compound	symmetry	system	lab value	method	result
orthorhombic AlAg<sub>6</sub>Sb	Pmm2	+2% uniaxial strain along [010], other dimensions held	-	vdW-DF-C09	DOS within ~0.2 eV of E<sub>F</sub> 0.284 states/eV per atom
orthorhombic Fe<sub>10</sub>Mo<sub>2</sub>Y	Immm	-	Fe10Mo2Y (alloy, I4/mmm): saturation moment per atom = 0.9692 μB (5 K, magnetometry)	GGA-PBE	net magnetization 1.40 μB/atom